Calculated properties

Within PBEsol, NbCu (space group #141) is found to have a (ρλ)_ab of 11.26 10⁻¹⁶ Ω m² and an out-of-plane (c-axis) ρλ product of 5.122 10⁻¹⁶ Ω m².
NbWMo2 (space group Cmmm) was studied in AM05, where its atomic volume equals 16 Å³/atom.
2H-SiC (at 3 GPa) was studied in GFN1-xTB (tight binding) (remark: without LO-TO splitting), where its ω_max(Γ) equals 728 cm^-1. When SiC (3-layer polytype, F-43m) at ambient pressure is measured, the highest zone-centre phonon is 795 cm⁻¹ (Raman).
zinc-blende AgI was studied in PBE, where its orientationally averaged effective hole mass (harmonic average) equals 0.430 m0.